Simulation summary

| formula | symmetry | case | functional | remark | result | experiment |
|---|---|---|---|---|---|---|
| Mg2MnMoO6 | R3, no. 146 | - | DFT-r2SCAN | - | D_calc 4.58 g cm⁻³; atomization energy per atom 5.36 eV per atom | - |
| Mg(BF4)2 | P-3m1, no. 164 | - | r2SCAN+rVV10 | - | formation energy per atom -3.32 eV per atom | - |
| Tl2Hg3Se3S | P-1, no. 2 | - | r2SCAN+rVV10 | - | D_calc 8.69 g cm⁻³; signed distance to the hull of all other phases (positive above) 1 meV/atom; atomization energy per atom 2.34 eV per atom | - |
| TaO2Cl2 | Cmmm, no. 65 | - | r2SCAN+rVV10 | - | D_calc 4.98 g cm⁻³; signed distance to the hull of all other phases (positive above) 30 meV/atom; atomization energy per atom 5.50 eV per atom | - |
| Nb2Mo2O11 | Imm2, no. 44 | - | DFT-r2SCAN | - | magnetic moment 0.00 μ_B/atom | - |
| Ni2O(SO4) | I41/amd, no. 141 | element: Ni | PBEsol+U+V | - | average U value from linear response theory 7.80 eV; average metal–ligand intersite Hubbard V from linear response 0.98 eV; d character of the VBM (PBEsol+U+V) 14 % | - |
| MnOF | Pnma, no. 62 | - | DFT-PBE | - | formation energy per atom -1.96 eV per atom | - |
| Sb2O3 | Fd-3m, no. 227 | - | r2SCAN+D3 | - | magnetic moment 0.00 μ_B/atom | - |
| Li2LaTa2O7 | I4/mmm | - | DFT-r2SCAN | - | bulk elastic modulus 115 GPa | - |
| LuBiO4 | I-4m2, no. 119 | - | DFT-HSE06 | - | calculated bandgap 2.51 eV | - |
| Cs2ScRe(CN)6 | Fm-3m, no. 225 | - | DFT-r2SCAN | - | formation energy per atom -0.53 eV per atom | - |
| NaCuMnS2 | P3m1 | - | DFT-r2SCAN | - | largest atom-resolved magnetic moment 4.04 Bohr magnetons; net magnetization 0.00 T; energy change from FM to the most stable non-FM ordering -115 meV per magnetic atom | - |
| InI3 | R-3, no. 148 | - | r2SCAN+rVV10 | - | formation energy per atom -0.62 eV per atom | InI3 (P21/c): formation enthalpy = -238 kJ/mol (298 K) |
| CsAgCl2 | P4/mmm, no. 123 | - | DFT-r2SCAN | - | average volume per atom 39.5 Å³ per atom | CsAgCl2 (Cmcm): volume = 29.84 Å³/atom (diffraction) |
| Ca2LaNbO6 | P21, no. 4 | temperature: 300 | Boltzmann equation in PET-MAD, on a structure that the potential relaxed and DFT didn't | - | average lattice thermal conductivity at room temperature from the Boltzmann transport equation with a machine-learned potential 1.69 W/m-K; lattice thermal conductivity along the most conductive direction at room temperature from the Boltzmann transport equation with a machine-learned potential 1.94 W/m-K; MLIP-BTE phonon thermal conductivity at room temperature, minimised over all directions 1.45 W/m-K; ratio of maximum to minimum directional lattice thermal conductivity at room temperature from the Boltzmann transport equation with a machine learning interatomic potential 1.34; isotropic average of κ_l at room temperature in the absence of isotopic disorder (MLFF-based Boltzmann transport calculation) 1.69 W/m-K; average fractional linewidth Γ/ω at room temperature from the phonon BTE with an ML potential 4.6 % | - |
| LiOCN | Cm, no. 8 | - | DFT-PBE | - | magnetic moment 0.00 μ_B/atom | - |
| CoHfCl6 | P-31c, no. 163 | - | r2SCAN+U+rVV10 | - | D_calc 3.83 g cm⁻³; signed distance to the hull of all other phases (positive above) -5 meV/atom | - |
| CoMnO2 | I-42d, no. 122 | - | r2SCAN+U | - | D_calc 4.83 g cm⁻³; signed distance to the hull of all other phases (positive above) 14 meV/atom | - |
| Ac4BiO4Br | Cmmm, no. 65 | - | r2SCANh | - | calculated bandgap 2.45 eV | - |
| Na2BaO2 | I-42d, no. 122 | - | DFT-HSE06 | - | magnetic moment 0.00 μ_B/atom | - |
| AgBaLaTe3 | Cmcm, no. 63 | - | DFT-PBE | - | D_calc 6.05 g cm⁻³; signed distance to the hull of all other phases (positive above) -40 meV/atom; atomization energy per atom 4.00 eV per atom | - |
| NaB3O5 | Cc, no. 9 | - | DFT-PBE | - | D_calc 2.35 g cm⁻³; atomization energy per atom 6.30 eV per atom | (Na2O)0.25(B2O3)0.75 (alloy, amorphous): density = 2.266 g/cm³ (annealed glass, batch composition, Archimedes in kerosene) |
| Na3WO4Cl | P4/nmm, no. 129 | - | DFT-HSE06 | - | calculated bandgap 6.27 eV | - |
| Tl2PbTe2 | R-3m, no. 166 | - | rev-vdW-DF2 | - | average volume per atom 35.9 Å³ per atom | - |
| Sc4In2TeO12 | P1, no. 1 | - | DFT-r2SCAN | - | bulk elastic modulus 175 GPa | - |
| KTiF3 | R-3c, no. 167 | - | r2SCAN+U | - | average volume per atom 14.9 Å³ per atom | - |
| Li2ZrS3 | C2/m, no. 12 | - | DFT-r2SCAN | the crystal is unstable | reaction energy for loss of solid sulfur 1.78 eV per S atom | - |
| LaCu3Fe4O12 | Im-3 | - | DFT-r2SCAN | - | largest atom-resolved magnetic moment 3.37 Bohr magnetons; net magnetization 0.82 T; modulus of the electron spin polarization P(E_F) 93 % | ordered moment = 4.03 μB (for Fe, 50 K, neutron powder diffraction) |
| Ag2InGaS4 | I-4, no. 82 | - | r2SCANh | - | magnetic moment 0.00 μ_B/atom | - |
| CaGdAgF6 | P-6 | - | DFT-r2SCAN | - | decomposition energy per F2 released 4.58 eV per molecule; first-step weight loss due to F2 release 2.3 % | - |
| LiMnAlF6 | P312 | - | r2SCAN+U | - | calculated bandgap 5.62 eV | - |
| MgGe(BO3)2 | R-3, no. 148 | - | DFT-r2SCAN | - | average volume per atom 8.7 Å³ per atom | - |